We ran r2SCAN0 on LaAlF6 (R-3m) and found that its formation energy per atom is -4.29 eV atom⁻¹.
We ran PBEsol+DMFT at 600 K, paramagnetic on VSBr (Pmmn) (double counting: following, kelvin: 600) and found that its theoretical paramagnetic-phase band gap from dynamical mean-field theory is 0.0 eV, its m*/m_band (DMFT) is 4.8, its electronic specific heat coefficient γ per formula unit from dynamical mean-field theory is 70.1 mJ/(mol K²), its largest long-lived local moment along one axis in paramagnetic DMFT is 2.0 Bohr magnetons and its maximum DMFT instantaneous local moment √⟨m_z²⟩ is 2.36 Bohr magnetons.
We ran DFT-PBE on Cs3BiTe4 (Cmc21) and found that its ρ is 4.51 g cm⁻³ and its cohesive energy is 2.44 eV atom⁻¹.
We ran DFT-r2SCAN on YCu6O8 (Fm-3m) and found that its ρ is 5.06 g cm⁻³, its formation energy with respect to competing phases is 52 meV/atom, its cohesive energy is 4.59 eV atom⁻¹ and its Fermi-level density of states is 0.09 per eV per atom.
We ran DFT-r2SCAN on Cs2TlSbI6 (C2/m) and found that its total magnetic moment per atom is 0.00 μB/atom.
We ran DFT-PBE on Be7B3O7N3 (Pmm2) and found that its ρ is 3.11 g cm⁻³, its formation energy with respect to competing phases is 90 meV/atom and its cohesive energy is 6.33 eV atom⁻¹.
When NeFe2F6 (Fm-3m) is calculated with r2SCAN+U, the mean atomic volume is 12.9 Å^3/atom.
When OsAsS (Fdd2) is calculated with DFT-r2SCAN, the mean atomic volume is 16.4 Å^3/atom.
When AgBiSCl2 (Cmcm) is calculated with r2SCAN+D4, the mean atomic volume is 23.9 Å^3/atom. Experimentally, it has a volume of 24.02 Å³/atom (diffraction).
We ran DFT-r2SCAN on NaY5S8 (I-4) and found that its mean atomic volume is 20.8 Å^3/atom.
When Rb2PbThF8 (Pm) (gap: HSE06) is calculated with the Bethe-Salpeter equation (on r2SCAN's bands), the S_1 exciton binding energy (BSE) is 1.541 eV, the splitting between the lowest singlet and the lowest bright exciton is 0.000 meV, the total oscillator strength per unit volume of the lowest-energy bright exciton is 2.06 per nm³, the first bright exciton's oscillator strength in its most strongly absorbed polarisation is 6.2 per nm³ and the singlet–triplet energy gap ΔE_ST is 706.4 meV.
When UPt2GaSi (P4/nmm) is calculated with DFT-r2SCAN, the formation energy with respect to competing phases is -10 meV/atom and the Fermi-level density of states is 0.85 per eV per atom.
We ran DFT-PBEsol on BaMnON (P4/nmm) (compare: mixture) and found that its PBEsol equilibrium volume is 14.36 Å^3/atom, its E_f (PBEsol) is -1.432 eV atom⁻¹ and its largest magnetic moment on any atom in GGA-PBEsol is 2.88 Bohr magnetons.
We ran r2SCAN+rVV10 on RbCdSb (P63/mmc) and found that its ρ is 4.87 g cm⁻³ and its cohesive energy is 2.15 eV atom⁻¹.
When ZrPtSi (Pnma) is calculated with DFT-r2SCAN, the bulk modulus B_0 is 197 GPa.
We ran DFT-r2SCAN on Lu2ZnTiO6 (R3) and found that its total magnetic moment per atom is 0.00 μB/atom.